- AgInPCl [#156]: GGA-PBEsol cell volume per atom 25.6 Å³/atom
- Ag3Cu3Sn2 [#25], (001)-plane biaxial strain: -1%: PET-OMat-S (machine-learned potential) cell volume per atom 17.0 Å³/atom
- MoAl2 [#141], (001)-plane biaxial strain: -1%: GGA-PBE cell volume per atom 15.1 Å³/atom
- magnesium orthosilicate [#139]: GGA-PBE cell volume per atom 9.4 Å³/atom; vs lab value: Mg2SiO4 (Pnma): volume = 10.31 Å³/atom (77 K, diffraction)
- BaSnGe3O9 [#188], (10-10)-plane biaxial strain: +3.6%: GGA-PBEsol cell volume per atom 15.9 Å³/atom; vs lab value: unstrained BaSnGe3O9 (P-6c2): volume = 15.04 Å³/atom (diffraction)
- SnSi5Ge6 [#25]: PET-OMat-S (machine-learned potential) cell volume per atom 23.1 Å³/atom
- IrCo2Al6 [#123], under 4 GPa: LDA cell volume per atom 14.6 Å³/atom
- MnP-type NiSi [Pnma], +1% uniaxial strain along [001]: PET-OMat-S (machine-learned potential) (remark: doubtful: it relaxed to a cell whose proportions differ from the given one's by over 8%) cell volume per atom 12.1 Å³/atom; vs lab value: unstrained NiSi (Pnma): volume = 12.15 Å³/atom (diffraction)
- Sb2Sr2CaCu2O8 [#139]: PBE+D3(BJ) cell volume per atom 14.1 Å³/atom
- wurtzite GaP [P63mc], +2% biaxial strain in the (0001) plane: PET-OMat-S (machine-learned potential) cell volume per atom 21.6 Å³/atom; vs lab value: unstrained GaP (F-43m): volume = 20.24 Å³/atom (diffraction)
- PbCdTe2 [P3m1]: PBE+D3 cell volume per atom 40.5 Å³/atom
- In4Se3S [#156], (0001)-plane biaxial strain: +1%: LDA cell volume per atom 27.7 Å³/atom
- Mg2CdSn5O8 [#6]: MACE-MPA-0+D3(BJ) (machine-learned potential) cell volume per atom 17.1 Å³/atom
- yttrium orthoaluminate [#140], under 16 GPa: PET-OMat-S (machine-learned potential) cell volume per atom 9.6 Å³/atom; vs lab value: YAlO3 (P63/mmc) at ambient pressure: volume = 12.34 Å³/atom (diffraction)
- RbH8InN4 [#85], (001)-plane biaxial strain: -0.75%: PET-MAD-S 1.6+D3(BJ) (machine-learned potential) cell volume per atom 11.4 Å³/atom
- rock salt lead(II) selenide: PET-MAD-S 1.6 (machine-learned potential) cell volume per atom 29.6 Å³/atom; vs lab value: volume = 28.67 Å³/atom (298 K, diffraction)
- t-hafnium dioxide: GGA-PBE cell volume per atom 11.3 Å³/atom; vs lab value: HfO2 (P21/c): volume = 11.53 Å³/atom (diffraction)
- hexagonal-diamond germanium: LDA cell volume per atom 22.7 Å³/atom; vs lab value: Ge (Fd-3m): volume = 22.63 Å³/atom (diffraction)
- rutile titania [#136], (001)-plane biaxial strain: -3%: GFN1-xTB (tight binding) cell volume per atom 8.9 Å³/atom; vs lab value: unstrained TiO2 (P42/mnm): volume = 10.41 Å³/atom (diffraction)
- CuPt-ordered Ga2PAs, under 1 GPa: PET-OMat-S (machine-learned potential) cell volume per atom 22.0 Å³/atom
- Pb2HfGeN4 [#8], +1% [100] uniaxial strain: MACE-MPA-0 (machine-learned potential) cell volume per atom 17.0 Å³/atom
- CrWB2 [#38]: MACE-MPA-0 (machine-learned potential) cell volume per atom 9.3 Å³/atom
- copper antimony disulfide [#160]: LDA cell volume per atom 21.0 Å³/atom; vs lab value: CuSbS2 (Pnma): volume = 20.70 Å³/atom (diffraction)
- Ti3CN2 [#71], (010)-plane biaxial strain: +1.2%: r²SCAN cell volume per atom 9.9 Å³/atom
- BAlN2 [Cm]: GGA-PBEsol cell volume per atom 8.1 Å³/atom
- AuIn2 [#225]: GGA-PBE cell volume per atom 25.0 Å³/atom; vs lab value: volume = 22.91 Å³/atom (diffraction)
- In3AlB2P6 [#8], under 2.5 GPa: r²SCAN cell volume per atom 19.0 Å³/atom
- LiYCu4 [#216], -1.5% [110] uniaxial strain: MACE-MPA-0 (machine-learned potential) cell volume per atom 15.5 Å³/atom
- B2 nickel monoaluminide [#221], -2.4% [001] uniaxial strain: PET-OMat-S (machine-learned potential) cell volume per atom 12.0 Å³/atom; vs lab value: unstrained NiAl (Pm-3m): volume = 11.96 Å³/atom (diffraction)
- Y2TaNbO8 [#5]: GGA-PBE cell volume per atom 12.6 Å³/atom
- zirconium monosilicide [#65]: GGA-PBEsol cell volume per atom 17.5 Å³/atom; vs lab value: ZrSi (Cmcm): volume = 17.49 Å³/atom (diffraction)
- rock-salt CsCl [Fm-3m], at 1.5 GPa: PET-OMAD-S (machine-learned potential) cell volume per atom 37.6 Å³/atom; vs lab value: CsCl (Fm-3m) at ambient pressure: volume = 43.24 Å³/atom (diffraction)